Simulation summary

PBE predicts that Sn2SSe3 in P-3m1, #164 (under uniaxial strain of +2% in the [1-100] direction) has a calculated band gap of 0.4 eV.

HSE06@PBE gives a free-standing 2D crystal of SnS (tin(II) sulfide) an ionization potential of 4.7 eV.

LDA gives PbGe7 in Pmm2, #25 a lowest optical phonon at the zone centre (negative if imaginary) of 46.38 cm⁻¹.

GFN1-xTB (tight binding) gives WNb2SnS8 in C2/m, #12 a bulk modulus of 46 GPa.

LDA gives marcasite FeS2 in Pnnm (+1.6% uniaxial strain along [001]) a lowest optical phonon at the zone centre (negative if imaginary) of 211.6 cm⁻¹.

PBE gives rock-salt sodium bromide (under 4 GPa) a volume of 24 Å³ per atom. In experiments on NaBr (Fm-3m) at ambient pressure, the volume is 26.65 Å³/atom (305 K, diffraction).

PBEsol predicts that HgMgSeTe in R3m, #160 ([11-20]–[0001] shear strain: +4.5%) (remark: without LO-TO splitting) has a top optical phonon of 251 cm⁻¹.

r²SCAN gives CaCu5-type YCu5 in P6/mmm, #191 a density of states at the Fermi level of 0.509 states/eV per atom.

PBEsol predicts that a free-standing 2D crystal of Zr2S3Se has a mean distance to the nearest neighbour of 2.564 Å, a height between the outermost atoms of 3.069 Å, a lattice constant a of 3.658 Å, a lattice constant b of 6.334 Å and a mean distance from the Zr site to its 6 nearest neighbours of 2.581 Å.

TPSS gives Au in Fm-3m (at 2 GPa) a density of states within about 0.2 eV of the Fermi level of 0.280 states/eV per atom, a mean Fermi velocity of 13.58 10⁵ m/s, a Drude plasma energy (mean over directions) of 8.957 eV and a resistivity times mean free path, ρλ (mean over directions) of 8.441 10⁻¹⁶ Ω m². In the lab, Au (Fm-3m) at ambient pressure shows a plasma energy of 8.45 eV (Drude fit to optical data).

PBEsol predicts that PdNi3Si4 in Pm, #6 (under uniaxial strain of +2.4% in the [001] direction) has a volume of 13 Å³ per atom.

LDA gives Ti2CO2 in I-4m2, #119 a calculated smallest direct gap of 0.790 eV.

GFN1-xTB (tight binding) predicts that B5NP4 in Cm, #8 (under uniaxial strain of -1% in the [010] direction) has a mean electron mass of 0.78 electron masses.

PBEsol predicts that LiFe6Ge4 in R-3m (+1.5% biaxial strain in the (0001) plane) (remark: doubtful: the average over energy may be far from the value at the Fermi level itself, and can even change the other way) has a density of states within about 0.4 eV of the Fermi level of 0.780 states/eV per atom and a spin polarisation near the Fermi level of -44.93 %.

LAK gives MoSSe in P63mc (remark: doubtful: it includes the strain energy of another functional's geometry) an energy of formation of -0.8 eV per atom.

PET-OMat-S (machine-learned potential) gives Fe2IrPd in P4/mmm, #123 a volume of 13 Å³ per atom.